{"formula": "chromium gallium oxide (Cr3GaO)", "sg": "Pm-3m", "case": "P = 15 GPa", "xc": "r2SCAN meta-GGA", "remark": "without LO-TO splitting", "highest optical phonon frequency at Γ [cm^-1]": 632}
{"formula": "wurtzite InAs", "sg": "P63mc", "case": "-1% biaxial strain in the (0001) plane", "xc": "PET-OMat-S+D3(BJ) (machine-learned potential)", "remark": "without LO-TO splitting", "highest optical phonon frequency at Γ [cm^-1]": 213, "experimental value": "InAs (P63mc): highest zone-centre phonon 217.2 cm⁻¹ (nanostructure, 78 K, Raman scattering)"}